Simulation summary

compound & space group & case & theory & isotropic average of the lattice thermal conductivity tensor at 300 K [W/m·K] & κ_lat ⊥ c at 300 K [W/m·K] & κL,c(300 K) [W/m·K] & direction-averaged lattice contribution to the thermal conductivity at 300 K with every element isotopically pure [W/m·K] & observed \\
\hline
WZ AlAs & - & at 2 gigapascals & PET-OMat-S+D3(BJ) (machine-learned potential) & 61.75 & 59.52 & 66.20 & 61.75 & AlAs (F-43m) at ambient pressure: thermal conductivity 91 W/(m K) (300 K, handbook value); AlAs (zincblende, F-43m) at ambient pressure: thermal conductivity 0.91 W/(cm K), or 91 W/(m K) (300 K), thermal conductivity 91 W/(m K) (298 K) \\
tetragonal MgZn₂O₃ & P-4m2, no. 115 & - & PET-OMAD-S (machine-learned potential) & 26.03 & 29.82 & 18.45 & 27.86 & - \\